When MoC2 (P6_222, hexagonal) is calculated with LDA, the mean atomic volume is 8 Å^3/atom. When Nb2ZrHfO8 (Pmm2, orthorhombic) ((001) plane strained biaxially by +1.5%) is calculated with MACE-MPA-0 (machine-learned potential), the mean atomic volume is 11 Å^3/atom. We ran PBE on Ni2GaAl2Pb5 (Imm2) and found that its mean atomic volume is 24 Å^3/atom. When MnFe2CoNi8 (C2/m) is calculated with MEAM (force field), the mean atomic volume is 11 Å^3/atom. When NbTaC2 (P-6m2, hexagonal) ((0001) plane strained biaxially by -1.6%) is calculated with PBE, the mean atomic volume is 11 Å^3/atom. When Sn3HfO8 (Cmmm, orthorhombic) is calculated with CHGNet 0.3.0 (machine-learned potential), the mean atomic volume is 11 Å^3/atom. When V5HfCN5 (P3m1, trigonal) ((0001) plane strained biaxially by -3.6%) is calculated with PBE, the mean atomic volume is 9 Å^3/atom. When full-Heusler SnMnNi2 ((111) plane strained biaxially by -0.75%) is calculated with PBEsol, the mean atomic volume is 13 Å^3/atom. When unstrained SnMnNi2 (Fm-3m) is measured, the volume is 13.85 Å³/atom (diffraction). When 2H-CuInO2 (P63/mmc) is calculated with PET-OMAD-S (machine-learned potential), the mean atomic volume is 14 Å^3/atom. As measured, CuInO2 (R-3m) has a volume of 13.60 Å³/atom (diffraction). When Sn2Cu3Ag3 (Pmm2, orthorhombic) is calculated with PBEsol, the mean atomic volume is 16 Å^3/atom. When PbSiC2 (P3m1, trigonal) is calculated with PBEsol, the mean atomic volume is 14 Å^3/atom. We ran LDA on Cd6SeS2Te3 (P31m, trigonal) and found that its mean atomic volume is 29 Å^3/atom.